Simulation summary

According to rVV10, MoTaTe<sub>4</sub> (P-6m2) has a ρ<sub>calc</sub> of 7.902 g cm⁻³, an average nearest-neighbor distance ⟨d<sub>NN</sub>⟩ of 2.807 angstrom, an a of 3.676 angstrom, a lattice constant c of 14.14 angstrom and an average Ta-site bond length (6 nearest neighbors) of 2.830 angstrom.
At the mBJ level, YScAl<sub>4</sub>N<sub>6</sub> (Cm) (constrained to the YScGa<sub>4</sub>N<sub>6</sub> lattice) shows a CBM effective mass of 1.11 m_0.
At the GGA-PBEsol level, NbSiO4 (P2) shows a ρ<sub>calc</sub> of 2.883 g cm⁻³, an average nearest-neighbor distance ⟨d<sub>NN</sub>⟩ of 1.697 angstrom, an a of 5.545 angstrom, a lattice parameter b of 6.390 angstrom, a lattice constant c of 9.031 angstrom and a ∠(a, c) of the conventional cell of 92.56 degrees.
According to GGA-PBE, TbCo6Ga6 (Immm, no. 71) has a heat of formation of -0.32 eV atom⁻¹.
At the r²SCAN level, MgCu2-type ScAl<sub>2</sub> (under biaxial strain of +4.5% in the (001) plane) shows a DOS near E<sub>F</sub> (about ±0.2 eV) of 0.582 states/eV per atom, a strain energy of 47.10 meV/atom and an average in-plane stress (σ<sub>xx</sub> + σ<sub>yy</sub>)/2 (tensile > 0) of 8.438 GPa.
At the GGA-PBEsol level, Zn<sub>6</sub>S<sub>5</sub>Se (P3m1) shows a heat of formation of -0.79 eV atom⁻¹.
At the PET-OMat-S (machine-learned potential) level, FePtNi<sub>6</sub> (P4/mmm) shows a heat of formation of -0.07 eV atom⁻¹.
At the GGA-PBEsol level, CdZnSiTe<sub>4</sub> (Ama2) shows a heat of formation of -0.21 eV atom⁻¹.
According to PET-OMAD-S (machine-learned potential), In<sub>4</sub>GaNAs<sub>4</sub> (I-4m2) has a Hill-averaged shear modulus G<sub>H</sub> of 29.48 GPa, a polycrystalline Young's modulus (Hill) of 76.97 GPa, a C<sub>11</sub> of 117.7 GPa, a C<sub>12</sub> of 30.96 GPa, a C<sub>13</sub> of 51.67 GPa and a C<sub>33</sub> of 90.07 GPa.
According to PET-OMat-S (machine-learned potential), Ti<sub>3</sub>Ag (Pm-3n) has a volume per atom of 17.0 Å³/atom. In the lab, Ti3Ag (P4/mmm) shows a volume of 17.31 Å³/atom (diffraction).
According to GGA-PBEsol, rutile ferrous fluoride (P4<sub>2</sub>/mnm) has a largest atomic spin magnetic moment of 3.270 Bohr magnetons. When it is measured, the ordered moment is 4.05 μB (rutile, powder, for Fe, neutron diffraction).
According to LAK, YScAlN<sub>3</sub> (P3m1) has a heat of formation of -1.59 eV atom⁻¹.
At the GFN1-xTB (tight binding) level, beta-Ga2O3 (C2/m) shows a B<sub>0</sub> of 119 GPa. In experiments on it, the bulk modulus is 202 GPa (β).
According to GGA-PBEsol, Hf<sub>4</sub>N<sub>3</sub> (I4/mmm) has a ρ<sub>calc</sub> of 13.80 g cm⁻³, an average nearest-neighbor distance ⟨d<sub>NN</sub>⟩ of 2.209 angstrom, an a of 4.488 angstrom, a lattice constant c of 9.034 angstrom and an average distance from the Hf site to the atoms in its nearest-neighbour shell of 2.239 angstrom.
According to PBE+D3(BJ), In4As3P (P-43m) has a volume per atom of 28.1 Å³/atom.
At the PET-OMAD-S (machine-learned potential) level, BST50 (Fm-3m) ([110]–[001] shear strain: +3%) shows a strain energy of 4.050 meV/atom and a shear component of the stress tensor of 3.556 GPa.
According to GGA-PBEsol, Ag<sub>2</sub>Bi (R-3m) has a volume per atom of 21.5 Å³/atom.
According to GGA-PBE, Al<sub>2</sub>NP (P3m1) ((10-10) biaxial strain, ε<sub>∥</sub> = -2.25%, ε<sub>⊥</sub> = 0) has a strain energy of 14.29 meV/atom and an average in-plane stress (σ<sub>xx</sub> + σ<sub>yy</sub>)/2 (tensile > 0) of -6.937 GPa.
According to PBE+D3(BJ), SrAl<sub>4</sub> (I4/mmm) (remark: doubtful) has a DOS near E<sub>F</sub> (about ±0.2 eV) of 0.235 states/eV per atom.
According to revTPSS, Li<sub>2</sub>IrOsO<sub>6</sub> (R-3) (remark: doubtful: it includes the strain energy of another functional's geometry) has a heat of formation of -1.18 eV atom⁻¹.
At the PET-OMat-S (machine-learned potential) level, Hf<sub>3</sub>Cu (Pm-3m) shows a heat of formation of 0.09 eV atom⁻¹.
According to GGA-PBE, Pb<sub>2</sub>AsTaO<sub>6</sub> (Fm-3m) has a CBM effective mass of 0.31 m_0.
At the r²SCAN level, inverse trirutile Cr2WO6 (P42/mnm) (spins alternating (100) planes) (remark: doubtful: it includes the strain energy of another functional's geometry) shows a total energy with respect to the ferromagnetically initialized calculation of 20.75 meV per Cr atom.
At the r²SCAN level, Nb<sub>3</sub>V<sub>2</sub>CN<sub>4</sub> (Amm2) (under biaxial strain of +4.5% in the (010) plane) shows a DOS near E<sub>F</sub> (about ±0.2 eV) of 0.410 states/eV per atom, a strain energy of 83.55 meV/atom and an average in-plane stress (σ<sub>xx</sub> + σ<sub>yy</sub>)/2 (tensile > 0) of 27.99 GPa.